Calculated properties

formula, symmetry, system, expt., functional, volume [Å³/atom]
LiAgIn2Sn2Se8, Imm2, -, -, HSE06, 26
V2PdLi, No. 123, -, -, PBEsol, 13
CSi5, No. 155, (0001) in-plane biaxial strain of +0.5%, -, HSE06, 16
MnPt2Ni3, No. 47, under 4 GPa pressure, -, PET-OMat-S (machine-learned potential), 13
KScBi2O6, R3, R3 order with 38% unlike pairs, -, PBEsol, 15
ordered PbS0.5Te0.5, No. 26, -, -, PBEsol, 32
Ga3Al3Sb2PAs3, No. 8, -3% axial strain in the [100] direction, -, PBEsol, 24
Ag3AlS4, No. 7, -, -, PET-OMat-S (machine-learned potential), 22
InSbF6, C2/m, +1.5% uniaxial strain along [100], -, r²SCAN, 18
ordered W0.5Mo2.5Al, No. 115, -, -, PBEsol, 15
LaCuGa3, I4mm, -1% uniaxial strain along [110], "unstrained LaCuGa3 (I4mm): volume 19.17 Å³/atom (293 K, diffraction)", PBEsol, 18
TaTi2Se6, No. 12, -, -, r2SCAN+D3(BJ), 22
SrB2PbSe6, No. 148, -, -, BLYP, 32
LaNiO3, No. 74, (001) in-plane biaxial strain of -4.5%, unstrained LaNiO3 (R-3c): volume 11.25 Å³/atom (diffraction), r²SCAN, 11
C6H18SSi2, C2/c, at 6 GPa, "C6H18SSi2 (C2/c) at ambient pressure: volume 10.43 Å³/atom (100 K, diffraction)", r2SCAN+D3(BJ), 7
Sc2V3Cu, No. 166, -, -, r²SCAN, 16
antifluorite Mg2Si, -, +1.6% axial strain in the [111] direction, unstrained Mg2Si (Fm-3m): volume 21.22 Å³/atom (diffraction), PBEsol+D3(BJ), 21
Sn3PbO8, No. 71, -, -, r²SCAN, 13
Sr4Al5Si, No. 38, -, -, PBEsol, 28
ScNi2Pt2Au, No. 44, (001) in-plane biaxial strain of +2.4%, -, HSE06, 15
CoCu3Ni4, P4/mmm, -, -, PET-OMat-S (machine-learned potential), 11
Fe8Al, No. 139, -, -, PET-OMat-S (machine-learned potential), 12
CaReF6, No. 166, -, -, PBEsol, 13
MgAu2Ga, Fm-3m, -, "MgAu2Ga (P63/mmc): volume 17.91 Å³/atom (297 K, diffraction)", revTPSS, 17